First-principles data

[GGA-PBEsol] 2H-Ge (remark: without LO-TO splitting): highest-frequency Γ mode without LO–TO splitting = 285 cm^-1 [lab value: highest zone-centre phonon 299 cm⁻¹ (4-layer polytype, powder, Raman)]
[MACE-MPA-0 (machine-learned potential)] Ti2MnPt2CuGa2 (space group P-4m2) (remark: without LO-TO splitting): highest-frequency Γ mode without LO–TO splitting = 231 cm^-1
[MACE-MPA-0 (machine-learned potential)] Mn4Fe2PtNi3 (space group No. 99) (remark: without LO-TO splitting): highest-frequency Γ mode without LO–TO splitting = 221 cm^-1
[MACE-MPA-0 (machine-learned potential)] YIn2Ga2P5 (space group No. 71) (remark: without LO-TO splitting): highest-frequency Γ mode without LO–TO splitting = 286 cm^-1
[MACE-MPA-0+D3(BJ) (machine-learned potential)] CO2 (space group No. 136) (remark: doubtful: it relaxed to a cell whose proportions differ from the given one's by over 8%; without LO-TO splitting): highest-frequency Γ mode without LO–TO splitting = 2330 cm^-1 [lab value: CO2 (alpha-CO2 (cubic), Pa-3): highest zone-centre phonon 2344 cm⁻¹ (film, 65 K, infrared transmission spectroscopy)]
[GGA-PBEsol] In3GaAsSb3 (space group R3m) (remark: without LO-TO splitting): highest-frequency Γ mode without LO–TO splitting = 206 cm^-1
[MACE-MPA-0 (machine-learned potential)] MoZr2N (space group No. 71) (remark: without LO-TO splitting): highest-frequency Γ mode without LO–TO splitting = 512 cm^-1
[PET-OMat-S (machine-learned potential)] Li3Ba2SrAsSb2 (space group No. 38) (remark: without LO-TO splitting): highest-frequency Γ mode without LO–TO splitting = 263 cm^-1
[PET-OMat-S (machine-learned potential)] FeTi2Te4 (space group No. 12) (remark: without LO-TO splitting): highest-frequency Γ mode without LO–TO splitting = 248 cm^-1
[PET-MAD-S 1.6 (machine-learned potential)] SrAgAs (space group I41md) (remark: without LO-TO splitting): highest-frequency Γ mode without LO–TO splitting = 187 cm^-1
[HSE] Ni2SnCuIn2 (space group No. 187) (remark: without LO-TO splitting): highest-frequency Γ mode without LO–TO splitting = 224 cm^-1
[SevenNet-l3i5 (machine-learned potential)] MnCo2Al3 (space group No. 123) (remark: without LO-TO splitting): highest-frequency Γ mode without LO–TO splitting = 367 cm^-1
[HSE] MgCl2, 2D sheet, in-plane ε_xx = ε_yy = -0.5% (remark: without LO-TO splitting): highest-frequency Γ mode without LO–TO splitting = 402 cm^-1
[SevenNet-l3i5 (machine-learned potential)] Co7Ge (space group No. 225) (remark: without LO-TO splitting): highest-frequency Γ mode without LO–TO splitting = 280 cm^-1
[SevenNet-l3i5 (machine-learned potential)] ZrTiCu (space group No. 129) (remark: without LO-TO splitting): highest-frequency Γ mode without LO–TO splitting = 271 cm^-1
[MACE-MPA-0 (machine-learned potential)] UAsTe (space group No. 129), (001) plane strained biaxially by +4.5%, remaining dimensions unchanged (remark: without LO-TO splitting): highest-frequency Γ mode without LO–TO splitting = 144 cm^-1
[r²SCAN] Rb2BaZn2S4 (space group No. 12) (remark: without LO-TO splitting): highest-frequency Γ mode without LO–TO splitting = 324 cm^-1
[MACE-MPA-0 (machine-learned potential)] Mn3FeHg2Al2 (space group No. 69) (remark: without LO-TO splitting): highest-frequency Γ mode without LO–TO splitting = 293 cm^-1
[HSE06+D3(BJ)] C10H6Tl2F4N4 (space group C2/m), at 2 GPa (remark: without LO-TO splitting): highest-frequency Γ mode without LO–TO splitting = 3323 cm^-1
[MACE-MPA-0 (machine-learned potential)] DyNb2Al4 (space group No. 139) (remark: without LO-TO splitting): highest-frequency Γ mode without LO–TO splitting = 303 cm^-1
[MACE-MPA-0 (machine-learned potential)] Na2ScCoO4 (space group No. 10) (remark: without LO-TO splitting): highest-frequency Γ mode without LO–TO splitting = 532 cm^-1
[PET-OMat-S (machine-learned potential)] Sc2OsPd (space group No. 123) (remark: without LO-TO splitting): highest-frequency Γ mode without LO–TO splitting = 322 cm^-1
[PET-OMat-S (machine-learned potential)] B2 NiAl (remark: without LO-TO splitting): highest-frequency Γ mode without LO–TO splitting = 293 cm^-1
[rVV10] C26H16Se2 (space group No. 14) (remark: without LO-TO splitting): highest-frequency Γ mode without LO–TO splitting = 3112 cm^-1